orthorhombic SrZnO2 (Pnma, #62) / r2SCAN+rVV10 / cell volume per atom 14 Å³ per atom [measured: volume 13.90 Å³/atom (diffraction)]
hexagonal ordered Hf0.5Ti0.5N (P63/mmc, #194) / DFT-r2SCAN / cell volume per atom 11 Å³ per atom
YNiO3 (Pnma) / DFT-r2SCAN / cell volume per atom 10 Å³ per atom
monoclinic BaCr2VO6 (C2/m, #12) / r2SCAN+U / cell volume per atom 14 Å³ per atom
Ni3Si2 (P21/m) / DFT-r2SCAN / cell volume per atom 11 Å³ per atom
LiCuMn7Te12 (P-3m1) / DFT-r2SCAN / cell volume per atom 27 Å³ per atom
InGaSe5 (Cc) / DFT-r2SCAN / cell volume per atom 28 Å³ per atom
Li3Pd2CuH9 (P-3m1) / DFT-r2SCAN / cell volume per atom 8 Å³ per atom
orthorhombic LaCuO3 (Ibca, #73) / r2SCAN+U / cell volume per atom 14 Å³ per atom [measured: LaCuO3 (P4/mmm): volume 11.59 Å³/atom (diffraction)]
monoclinic NaV2Te4 (C2/m, #12) / DFT-PBEsol / cell volume per atom 25 Å³ per atom
tetragonal zircon BiVO4 (I41/amd, #141) / DFT-r2SCAN / cell volume per atom 14 Å³ per atom [measured: volume 14.63 Å³/atom (diffraction)]
tetragonal Re2AlSi2 (I4/mmm, #139) / vdW-DF-cx / cell volume per atom 13 Å³ per atom
monoclinic MgSnVO3F3 (P21, #4) / r2SCANh / cell volume per atom 11 Å³ per atom
Tl2GeS4 (P-1) / r2SCAN+rVV10 / cell volume per atom 26 Å³ per atom
rhombohedral Ca2Y6SbSe7 (R-3m, #166) / DFT-r2SCAN / cell volume per atom 25 Å³ per atom
tetragonal Ba4RuSi (P4/nmm, #129) / DFT-r2SCAN / cell volume per atom 48 Å³ per atom
trigonal CdGeTe2 (P3m1, #156) / r2SCAN+rVV10 / cell volume per atom 31 Å³ per atom
hexagonal ScAlO3 (P63cm, #185) / DFT-HSE06 / cell volume per atom 10 Å³ per atom [measured: ScAlO3 (Pnma): volume 9.30 Å³/atom (293 K, diffraction)]
tetragonal CmScRh2 (P4/mmm, #123) / DFT-r2SCAN / cell volume per atom 19 Å³ per atom
rhombohedral SrW6Br6Cl8 (R-3, #148) / DFT-r2SCAN / cell volume per atom 31 Å³ per atom
Ca3Al2C2O2 (R-3m) / DFT-HSE06 / cell volume per atom 13 Å³ per atom
Li3BO (P-3m1) / DFT-r2SCAN / cell volume per atom 9 Å³ per atom
monoclinic Ta4WSb3As (Cm, #8) / r2SCAN+rVV10 / cell volume per atom 20 Å³ per atom
orthorhombic Mg2MoN3 (Cmcm, #63) / DFT-r2SCAN / cell volume per atom 12 Å³ per atom